Simulation summary

formula	symmetry	method	result	experiment
rhombohedral cesium germanium iodide	-	r2SCAN+rVV10	theoretical Eg (direct) 0.83 eV	band gap = 1.6 eV
LiLuTe2	P-3m1	HSE	theoretical Eg (direct) 2.70 eV	-
GaGeTe	P-3m1	HSE	theoretical Eg (direct) 1.26 eV	-
lautite (CuAsS)	Pnma, no. 62	HSE	theoretical Eg (direct) 0.95 eV	-
Au1 Na3 Se2	R-3c, no. 167	HSE	theoretical Eg (direct) 3.61 eV	-
In1 O6 Sb1 Sn1	P312, no. 149	HSE	theoretical Eg (direct) 2.41 eV; theoretical density 7.03 g/cm³; energy above the lowest-energy combination of other phases 123 meV per atom	-
defect chalcopyrite HgAl2Se4	I-4, no. 82	HSE	theoretical Eg (direct) 2.43 eV; theoretical density 5.17 g/cm³; energy above the lowest-energy combination of other phases -24 meV per atom	HgAl2Se4 (spinel, Fd-3m): density = 6.06 g/cm³ (metastable high-pressure phase, X-ray density)
Ag1 F6 Rb1	R-3, no. 148	HSE	theoretical Eg (direct) 3.68 eV	-
BaGaSbO	Cmcm	HSE	theoretical Eg (direct) 0.49 eV; theoretical Eg (with SOC) 0.45 eV	-
tungsten dichloride dioxide	Pmc21, no. 26	HSE	theoretical Eg (direct) 3.32 eV	WO2Cl2 (Cc): band gap = 2.8 eV (UV-vis diffuse reflectance)
rubidium niobate	Pbcm, no. 57	HSE	theoretical Eg (direct) 5.40 eV	-
LiMg2TcN4	Pnma	HSE	theoretical Eg (direct) 3.08 eV	-
orthorhombic LaScO3	Pnma	HSE	theoretical Eg (direct) 5.85 eV	band gap = 6.0 eV (onset of optical conductivity)
potassium iodate	Pc, no. 7	r2SCAN+rVV10	theoretical Eg (direct) 3.22 eV	KIO3 (P1): optical gap = 4.02 eV (single crystal, 298 K, optical absorption edge)
Li2 O4 Pb1 Si1	Pmn21, no. 31	r²SCAN	theoretical Eg (direct) 3.92 eV	-
Pb2O(SO4)	C2/m	HSE	theoretical Eg (direct) 4.50 eV	-